## chalcopyrite lithium indium telluride (#122)
DFT-PBE results
volume: 33.9 Å³/atom

## Fe3Co (Pmma)
PET-OMat-S (machine-learned potential) results
volume: 11.5 Å³/atom

## orthorhombic nickel disulfide (NiS₂) (#62)
PET-OMat-S (machine-learned potential) results
volume: 15.4 Å³/atom
expt.: NiS2 (Pa-3): volume 15.24 Å³/atom (135 K, diffraction)

## B2 ScCu (Pm-3m)
DFT-PBE results
volume: 17.2 Å³/atom
expt.: volume 17.26 Å³/atom (diffraction)